First-principles data

PBE run on CsGaCl4 (P4/nbm) finished: average volume per atom = 50.5 Å3/atom [experiment: CsGaCl4 (Pnma): volume 31.91 Å³/atom (diffraction)]
r2SCAN+rVV10 run on orthorhombic Na2MnSe2 (sodium manganese selenide) (Ibam) finished: volumetric mass density = 3.65 g/cc, decomposition energy (negative if stable) = -32 meV/atom, cohesive energy = 3.40 eV atom⁻¹
DD-r2SCANH with spin-orbit coupling run on petedunnite (CaZnSi2O6) finished: difference between the lowest direct and fundamental band gaps (E_dir − Eg) in DD-r2SCANH = 0.20 eV
r2SCAN+rVV10 run on orthorhombic Tl4CdTe3 (thallium cadmium telluride) (Ibam) finished: magnetic moment = 0.00 Bohr magnetons per atom
HSE06 run on monoclinic TlMgPS4 (C2/m) finished: calculated direct band gap = 2.74 eV
PBEsol, harmonic run on trigonal LiRhSe2 (lithium rhodium selenide) (P-3m1) finished: lowest Γ-point optical phonon frequency (PBEsol, negative if imaginary) = 182 cm⁻¹, GGA-PBEsol frequency of the top Gamma-point phonon excluding the LO shift = 306 cm⁻¹, lowest phonon frequency at cell-doubling q-points (PBEsol, negative if imaginary) = 42 cm⁻¹, most negative imaginary-mode wavenumber calculated with the PBEsol functional (0 if none) = 0 cm⁻¹, ω_max (PBEsol phonons) = 354 cm⁻¹, ⟨ωph⟩ from PBEsol = 193 cm⁻¹
r2SCAN+U run on monoclinic MnOCl (P21/m) finished: volumetric mass density = 3.39 g/cc, decomposition energy (negative if stable) = 53 meV/atom
r2SCAN+U run on triclinic ScCrTi2O6 (scandium chromium titanium oxide) (P1) finished: magnetic moment = 0.00 Bohr magnetons per atom
r2SCAN run on cubic Li6PdBr6Cl2 (Fm-3m) finished: maximum on-site magnetic moment = 1.13 Bohr magnetons, saturation magnetic polarisation Js = 0.00 T, energy of the lowest non-ferromagnetic order relative to the ferromagnetic state = -33 meV per magnetic atom
r2SCAN+rVV10 run on cubic Cs2TaBr6 (cesium tantalum bromide) (Fm-3m) finished: average volume per atom = 33.9 Å3/atom
HSE06 run on monoclinic HfTaO3N (P21) finished: magnetic moment = 0.00 Bohr magnetons per atom
HSE06 run on orthorhombic AgInTeSe (I212121) finished: calculated VBM–CBM gap = 0.93 eV
r2SCAN run on IrBi2 (C2/m) finished: volumetric mass density = 13.06 g/cc, cohesive energy = 3.90 eV atom⁻¹, Fermi-level density of states = 0.437 per eV per atom
diffusion Monte Carlo on cohesion (with LDA's fixed nodes, against r2SCAN) run on trigonal Be4AlC2N (P3m1) finished: diffusion Monte Carlo correction to the cohesive energy = -0.23 eV atom⁻¹
r2SCAN run on cubic UNi2Sn finished: volumetric mass density = 11.54 g/cc, decomposition energy (negative if stable) = 45 meV/atom, cohesive energy = 4.77 eV atom⁻¹, Fermi-level density of states = 1.26 per eV per atom
r2SCAN run on alpha-YSF finished: calculated direct band gap = 1.77 eV
r2SCAN+rVV10 run on trigonal Zr2FeP2 (zirconium iron phosphide) (P-3m1) finished: magnetic moment = 0.00 Bohr magnetons per atom
r2SCAN run on RbK2AlF6 (Fm-3m) finished: magnetic moment = 0.00 Bohr magnetons per atom
a learned potential, harmonic, on a structure that the potential relaxed and DFT didn't run on orthorhombic Ba4MnO5 (barium manganese oxide) (Pmmn) finished: MLIP-predicted lowest ω_opt(Γ) (< 0 if imaginary) = 29 cm⁻¹, highest Γ-point phonon frequency without LO-TO splitting (machine-learning potential) = 594 cm⁻¹, phonon ω_min over cell-doubling q (ML potential, < 0 if imaginary) = 15 cm⁻¹, wavenumber of the largest imaginary mode from a machine-learned force field (written as negative, 0 if absent) = 0 cm⁻¹, phonon ω_max (MLIP) = 600 cm⁻¹, average phonon frequency from a machine-learning interatomic potential = 197 cm⁻¹
an optimally tuned hybrid (PBE-based, with a spin-orbit correction) run on tetragonal RbCaAs (rubidium calcium arsenide) (P4/nmm) finished: calculated direct–fundamental bandgap difference (optimally tuned hybrid functional) = 0.14 eV
r2SCAN run on hexagonal Zr5AlSn3 intermetallic (P63/mcm) finished: average volume per atom = 21.5 Å3/atom [experiment: volume 21.16 Å³/atom (diffraction)]
r2SCAN run on orthorhombic LiV5O8 (lithium vanadium oxide) (Pmna) finished: volumetric mass density = 4.47 g/cc, decomposition energy (negative if stable) = 55 meV/atom, cohesive energy = 5.98 eV atom⁻¹
r2SCAN run on Sc2Fe3Co (P63/mmc) finished: volumetric mass density = 6.02 g/cc, decomposition energy (negative if stable) = 22 meV/atom, cohesive energy = 4.69 eV atom⁻¹, Fermi-level density of states = 0.37 per eV per atom
optB86b-vdW run on trigonal KAc5Bi4S2 (potassium actinium bismuth sulfide) (P-3m1) finished: E_f = -1.33 eV atom⁻¹